Task: estimate the rev-vdW-DF2 result for orthorhombic Y2PtSi (Amm2, no. 38).
Answer: average volume per atom 22.1 Å³/atom

Q: What does PET-OMAD-S (machine-learned potential) give for hexagonal burnt lime (P6_3/mmc, no. 194)?
A: The average volume per atom is 16.1 Å³/atom.
In experiments on CaO (Fm-3m), the volume is 13.91 Å³/atom (diffraction).

Q: What does TM give for tetragonal LaMnGa (P4/nmm, no. 129) (remark: not the ground state; doubtful)?
A: The average volume per atom is 22.0 Å³/atom.

Q: What does HSEsol give for monoclinic Y3ScHf4Ag4 (Cm, no. 8)?
A: The average volume per atom is 22.2 Å³/atom.

Task: estimate the HISS result for monoclinic Rh3Cu6In2Sn (C2/m, no. 12).
Answer: average volume per atom 14.3 Å³/atom

Q: What does r2SCAN give for zinc-blende CdSe (F-43m)?
A: The average volume per atom is 28.9 Å³/atom.
As measured, CdSe (P63mc) has a volume of 28.05 Å³/atom (diffraction).

Q: What does LDA give for HfTi2NbN4 (P3m1)?
A: The average volume per atom is 9.9 Å³/atom.

Q: What does rSCAN give for tetragonal ordered Si0.5Ge0.5O2 (I-4m2, no. 119)?
A: The average volume per atom is 9.5 Å³/atom.

Task: estimate the CHGNet 0.3.0+D3(BJ) (machine-learned potential) result for AlCl3 (R-3) (at 4.5 GPa).
Answer: average volume per atom 19.1 Å³/atom
In experiments on AlCl3 (C2/m) at ambient pressure, the volume is 22.09 Å³/atom (diffraction).

Task: estimate the r2SCAN result for orthorhombic BaMgSe2 (Cmcm, no. 63).
Answer: average volume per atom 29.8 Å³/atom

Q: What does MACE-MPA-0 (machine-learned potential) give for B20 CoGe (P213)?
A: The average volume per atom is 12.4 Å³/atom.

Task: estimate the PBEsol result for tetragonal In5N4Sb (I-4, no. 82).
Answer: average volume per atom 18.1 Å³/atom

Q: What does PET-OMat-S (machine-learned potential) give for tetragonal ordered Ba2Sb0.5As0.5 (P4/mmm, no. 123)?
A: The average volume per atom is 44.1 Å³/atom.

Q: What does PET-OMat-S (machine-learned potential) give for tetragonal MnCo2AgN (P4/mmm, no. 123)?
A: The average volume per atom is 11.6 Å³/atom.

Q: What does LDA give for zinc-blende Si0.5Ge0.5?
A: The average volume per atom is 21.1 Å³/atom.

Task: estimate the HSE06 result for CuAl2-type AgIn2 ((001) plane strained biaxially by -1%).
Answer: average volume per atom 22.6 Å³/atom
Experimentally, unstrained AgIn2 (I4/mcm) has a volume of 22.17 Å³/atom (diffraction).